First-principles data

In the lab, TaSe2 (P63/mmc) shows a work function of 5.5 eV (film, 4 layers, in-situ ultraviolet photoemission). When a sheet of TaSe2 [P-6m2] (1 layer) is calculated with rVV10, the vacuum work function is 5.50 eV.
When the (11-20) surface of Ti2RhN [R-3m] (7.3 Å film) is calculated with HISS, the vacuum work function is 3.45 eV.
When the PdAu2Zn2 (0001) surface [R-3m] (9.5-Å-thick slab) is calculated with r2SCAN (remark: doubtful), the vacuum work function is 4.50 eV.
When the (100) surface of Sc2BiO [P4/nmm] (10.5 Å film) is calculated with PBEsol, the vacuum work function is 3.23 eV.
When the (110) surface of Mg4ScRh5 [P4/mmm] (8.8 Å film) is calculated with rMS-RPBEl, the vacuum work function is 4.07 eV.
We ran r2SCAN on the (11-20) surface of Ta2RuCoSi2 [R-3m] (7.8 Å film) and found that its vacuum work function is 4.48 eV.
We ran LDA on a (110) surface slab of IrRh4 (around 8 Å thick, {210} surface in the parent cubic setting) and found that its vacuum work function is 5.00 eV.
We ran HSE12s on a (110) film of TaNbVW (about 11 Å thick, with Hf for the outermost Nb) and found that its vacuum work function is 4.70 eV.
When the MgPdGa (010) surface [Pnma] (8.3-Å-thick slab) is calculated with HSE06, the vacuum work function is 4.14 eV.
We ran PBEsol on the (110) surface of NiAl5 [P4/mmm] (9.9 Å film) and found that its vacuum work function is 4.39 eV.
We ran LDA on the (010) surface of Ti3VC2N2 [C2/m] (6.0 Å film) and found that its vacuum work function is 3.80 eV.
We ran HISS on the ScHfCo2 (110) surface [P4/mmm] (6.6-Å-thick slab) and found that its vacuum work function is 4.34 eV.
We ran BEEF-vdW on the (100) surface of LaPtGa3 [I4mm] (10.8 Å film) and found that its vacuum work function is 4.16 eV.
We ran LDA on a (110) film of TiNb (about 14 Å thick, with Fe for the outermost Nb) and found that its vacuum work function is 3.64 eV.
We ran PBEsol on the (11-20) surface of BaZn2Al [R3m] (6.5 Å film) and found that its vacuum work function is 3.29 eV.
We ran r2SCAN+D3(BJ)+SOC on the ordered Hf0.2Ti0.8C (100) surface [I4/m] (10.3-Å-thick slab) and found that its vacuum work function is 4.15 eV.
We ran PBEsol on the Au4Ag5In (100) surface [C2/m] (14.5-Å-thick slab) (remark: doubtful: the k-mesh, or the interpolation on it, may be too coarse) and found that its vacuum work function is 4.58 eV.
We ran TM on the (110) surface of HfTi3Pd2 [P4mm] (8.8 Å film) and found that its vacuum work function is 4.06 eV.
When the (101) surface of VIr2 [I41/amd] (11.2 Å film) is calculated with LDA (remark: doubtful), the vacuum work function is 4.52 eV.
We ran MS-PBEl on a (110) film of LaY3In2 (about 9 Å thick ({10-10} on the underlying hexagonal axes)) and found that its vacuum work function is 3.36 eV.
We ran HSE06 on a (0001) surface slab of MgFe6Ge4 (~13 Å thick, indexed on the ordered crystal's axes) (remark: doubtful) and found that its vacuum work function is 4.85 eV.
When the La2NiCuO6 (11-20) surface [R-3] (8.2-Å-thick slab) is calculated with PBEsol, the vacuum work function is 5.71 eV.
When the MgHf2Ni4Al (11-20) surface [P-3m1] (10.3-Å-thick slab) is calculated with rMS-RPBEl, the vacuum work function is 4.08 eV.
When the Y3PTe2 (10-10) surface [P-3m1] (3.6-Å-thick slab) is calculated with SCAN+rVV10, the vacuum work function is 4.11 eV.